Computed values

monoclinic copper(II) fluoride (-3% axial strain in the [001] direction) was studied in DFT-PBE (remark: not the ground state; doubtful), where its density of electronic states g(E) within roughly 0.2 eV on either side of the Fermi level equals 0.201 states/eV per atom, its degree of spin polarisation around E_F equals -28.40 %, its largest single-site spin moment (m_max) equals 0.716 μ_B, its strain energy per atom equals 2.569 meV per atom and its uniaxial stress (tension positive) equals -2.158 GPa. As measured, unstrained CuF2 (monoclinic distorted rutile, P21/c) has an ordered moment of 0.75 μB (for Cu, neutron powder diffraction).
Within DFT-PBEsol, La2Co3 in Cmce (+2.4% uniaxial strain along [001], other dimensions held) is found to have a density of electronic states g(E) within roughly 0.2 eV on either side of the Fermi level of 0.929 states/eV per atom, a degree of spin polarisation around E_F of -27.59 %, a largest single-site spin moment (m_max) of 0.852 μ_B, a strain energy per atom of 2.898 meV per atom and a uniaxial stress (tension positive) of 2.098 GPa. As measured, unstrained La2Co3 (Cmce) has an ordered moment of 0.35 μB (powder, for Co, neutron diffraction).
Within RPBE, VHfCN in P4/mmm (at the lattice parameters of TiHfCN) is found to have a density of electronic states g(E) within roughly 0.2 eV on either side of the Fermi level of 0.812 states/eV per atom, a mean Fermi velocity ⟨v_F⟩ of 2.798 10⁵ m/s and a degree of spin polarisation around E_F of 67.26 %.
A sheet of TaWS2Se2 was studied in PW91, where its density of electronic states g(E) within roughly 0.2 eV on either side of the Fermi level equals 0.462 states/eV per atom.
Within WC, δ1-molybdenum mononitride is found to have a density of electronic states g(E) within roughly 0.2 eV on either side of the Fermi level of 0.529 states/eV per atom and a mean Fermi velocity ⟨v_F⟩ of 6.405 10⁵ m/s.
Within PW91, RuCoPdNi in Pmmm is found to have a density of electronic states g(E) within roughly 0.2 eV on either side of the Fermi level of 1.368 states/eV per atom, a mean Fermi velocity ⟨v_F⟩ of 2.601 10⁵ m/s, a degree of spin polarisation around E_F of -16.58 % and a largest single-site spin moment (m_max) of 1.815 μ_B.
Zr4GeAlC2 in P-6m2 was studied in DFT-PBE, where its density of electronic states g(E) within roughly 0.2 eV on either side of the Fermi level equals 0.373 states/eV per atom.
Within WC, MoAs2 in C2/m (started as C2) is found to have a density of electronic states g(E) within roughly 0.2 eV on either side of the Fermi level of 0.347 states/eV per atom.
Within BLYP, Nb2CrSe4 in C2/m (+1% uniaxial strain along [100]) (remark: doubtful) is found to have a density of electronic states g(E) within roughly 0.2 eV on either side of the Fermi level of 1.058 states/eV per atom, a strain energy per atom of 0.583 meV per atom and a uniaxial stress (tension positive) of 1.009 GPa.
Within DFT (r2SCAN), SRO (SrRuO3) in Pm-3m (at the lattice parameters of SrHfO3) is found to have a density of electronic states g(E) within roughly 0.2 eV on either side of the Fermi level of 0.286 states/eV per atom, a degree of spin polarisation around E_F of -41.72 % and a largest single-site spin moment (m_max) of 1.789 μ_B. Experiment gives unstrained SrRuO3 (Pnma) an ordered moment of 1.4 μB (for Ru, neutron powder diffraction).
Within DFT (LDA), CuMnSe2 in P3m1 is found to have a density of electronic states g(E) within roughly 0.2 eV on either side of the Fermi level of 0.543 states/eV per atom, a mean Fermi velocity ⟨v_F⟩ of 3.561 10⁵ m/s, a degree of spin polarisation around E_F of 59.15 % and a largest single-site spin moment (m_max) of 3.803 μ_B.
Y4PTe3 in Pm-3m was studied in r2SCAN+rVV10 (remark: doubtful), where its density of electronic states g(E) within roughly 0.2 eV on either side of the Fermi level equals 0.524 states/eV per atom.
ScHf2V in Pmm2 was studied in WC, where its density of electronic states g(E) within roughly 0.2 eV on either side of the Fermi level equals 1.119 states/eV per atom, its mean Fermi velocity ⟨v_F⟩ equals 2.231 10⁵ m/s, its degree of spin polarisation around E_F equals 22.20 % and its largest single-site spin moment (m_max) equals 1.161 μ_B.
Within DFT (LDA), NaAg in Fd-3m is found to have a density of electronic states g(E) within roughly 0.2 eV on either side of the Fermi level of 0.275 states/eV per atom and a mean Fermi velocity ⟨v_F⟩ of 9.629 10⁵ m/s.
NaCl-type cadmium telluride was studied in DFT-PBEsol, where its density of electronic states g(E) within roughly 0.2 eV on either side of the Fermi level equals 0.438 states/eV per atom and its mean Fermi velocity ⟨v_F⟩ equals 5.802 10⁵ m/s.
Within DFT (LDA), Ru2GeSi in P4/mmm is found to have a density of electronic states g(E) within roughly 0.2 eV on either side of the Fermi level of 0.172 states/eV per atom and a mean Fermi velocity ⟨v_F⟩ of 8.169 10⁵ m/s.
TaTiRe2 in P2/m (-1.5% biaxial strain in the (001) plane) was studied in DFT-PBE, where its density of electronic states g(E) within roughly 0.2 eV on either side of the Fermi level equals 0.495 states/eV per atom, its strain energy per atom equals 9.003 meV per atom and its mean in-plane stress (negative in compression) equals -6.023 GPa.
InScO3 in Pm-3m was studied in DFT (r2SCAN), where its density of electronic states g(E) within roughly 0.2 eV on either side of the Fermi level equals 0.408 states/eV per atom.
Within revPBE, Na2CuBi in Fm-3m (at a pressure of 8 GPa) is found to have a density of electronic states g(E) within roughly 0.2 eV on either side of the Fermi level of 0.390 states/eV per atom and a mean Fermi velocity ⟨v_F⟩ of 6.425 10⁵ m/s.
Within DFT-PBE, TiWSi4 in F222 ((001) in-plane biaxial strain of +1.6%, no out-of-plane cell relaxation) is found to have a density of electronic states g(E) within roughly 0.2 eV on either side of the Fermi level of 0.317 states/eV per atom, a strain energy per atom of 7.585 meV per atom and a mean in-plane stress (negative in compression) of 5.280 GPa.
A sheet of FeCrO4 (-1.5% uniaxial strain in its plane, at right angles to a shortest lattice vector) was studied in DFT-PBE, where its density of electronic states g(E) within roughly 0.2 eV on either side of the Fermi level equals 0.988 states/eV per atom, its degree of spin polarisation around E_F equals -13.90 %, its largest single-site spin moment (m_max) equals 2.086 μ_B, its strain energy per atom equals 1.259 meV per atom and its in-plane uniaxial stress (+ tensile, − compressive) equals -1.394 N/m.
Ti2TaNbRu4 in P4/mmm was studied in DFT (r2SCAN) (remark: doubtful), where its density of electronic states g(E) within roughly 0.2 eV on either side of the Fermi level equals 0.756 states/eV per atom.
Within DFT (LDA), Ti2SiGe in P-6m2 (biaxial ε_∥ = +1%, (11-20) plane) (remark: doubtful) is found to have a density of electronic states g(E) within roughly 0.2 eV on either side of the Fermi level of 0.535 states/eV per atom.
Within revPBE, a sheet of ZrSnTe4 is found to have a density of electronic states g(E) within roughly 0.2 eV on either side of the Fermi level of 0.339 states/eV per atom.